hexagonal boron nitride, uniaxial [1-100] strain of +1% by LDA => calculated electronic band gap 3.36 eV [expt.: unstrained BN (hexagonal, P63/mmc): band gap = 6.4 eV (approximate)]
tetragonal Ni5Pt4Mn (P4/m) by PBEsol => calculated electronic band gap 0.00 eV
orthorhombic iron diboride (Pmmn), lattice fixed to that of RuB2 by PBEsol => calculated electronic band gap 0.00 eV
Rh3ReAs4 (Pm), -1% biaxial strain in the (001) plane by r²SCAN => calculated electronic band gap 0.00 eV
tetragonal BAl4P4As (I-4) by DD-r2SCANH => calculated electronic band gap 2.13 eV
orthorhombic FeMnGe (Pmmn), P = 6 GPa by PBEsol => calculated electronic band gap 0.00 eV
monoclinic yttrium tantalate (P2_1) by PBEsol => calculated electronic band gap 3.06 eV [expt.: YTaO4 (phase not stated): optical gap = 5.2 eV (luminescence excitation spectrum)]
triclinic InAlCs2C4O12 (P-1) by HSE06 => calculated electronic band gap 5.70 eV
titanium aluminum carbide 312 MAX phase by LDA => calculated electronic band gap 0.00 eV [expt.: band gap = 0 eV (MAX phase, a metal, no gap)]
orthorhombic Al4Se4TeS (Pmm2), +3% biaxial strain parallel to (100), zero out-of-plane strain by HSE06 => calculated electronic band gap 3.01 eV
cubic Ni4RhTa (F-43m), (111)-plane biaxial strain: -1% by optB88-vdW => calculated electronic band gap 0.00 eV
tetragonal Hg3SnS4 (I-42m) by HSE06 => calculated electronic band gap 1.17 eV
MoO3-II (P21/m), +4.5% shear strain between [100] and [010] by LDA => calculated electronic band gap 1.84 eV [expt.: unstrained MoO3 (Pnma): band gap = 2.9 eV (direct)]
rhombohedral Ti2W3Ta2 (R-3m) by HSE06 => calculated electronic band gap 0.00 eV
orthorhombic C2H6Cl5SeTa (Cmc2_1) by LDA => calculated electronic band gap 2.14 eV
trigonal Hg2CdMgSe4 (P3m1), P3m1-type order, 40% pairs of dissimilar atoms by HSE06 => calculated electronic band gap 0.84 eV
BaNi3 (R-3m) by TPSS => calculated electronic band gap 0.00 eV
hexagonal GaNb4C2P (P-6m2), P = 3 GPa by TM => calculated electronic band gap 0.00 eV
cubic PdBaSi (P2_13) by PBEsol => calculated electronic band gap 0.00 eV
Ni4Cu5Sn3 (P3m1), -0.5% biaxial strain in the (11-20) plane by HSE06 => calculated electronic band gap 0.00 eV
tetragonal Fe4MoV5 (P4/mmm) by PBEsol => calculated electronic band gap 0.00 eV
HfTiZr2S8 (C2) by HLE17 => calculated electronic band gap 0.82 eV
cubic NiUSr2O6 (Fm-3m) by HSE06 => calculated electronic band gap 3.19 eV
orthorhombic carbon ditelluride (Cmce), P = 3 GPa by TASK => calculated electronic band gap 0.00 eV
monoclinic Ag3Rb2KO6 (C2/m) by DSH => calculated electronic band gap 3.54 eV
monoclinic BiAs2ScSe2Te4 (Pm) by B3LYP => calculated electronic band gap 1.10 eV
trigonal Sn3Hf2S4Se6 (P3m1), (0001)-plane biaxial strain: +0.75% by HSE06+D3(BJ) => calculated electronic band gap 1.22 eV
tetragonal bismuth niobate (I4_1/a) by r2SCANh => calculated electronic band gap 4.05 eV [expt.: BiNbO4 (Pnna): band gap = 3.08 eV (powder, diffuse reflectance)]
cubic FeNi (Pm-3m) by HISS => calculated electronic band gap 0.00 eV
cubic K3TeO4F (P-43m) by r²SCAN => calculated electronic band gap 3.66 eV
orthorhombic HfSnGe2 (Pmc2_1) by HSE06 => calculated electronic band gap 0.00 eV
PtAg (Fd-3m) by HSE06 => calculated electronic band gap 0.00 eV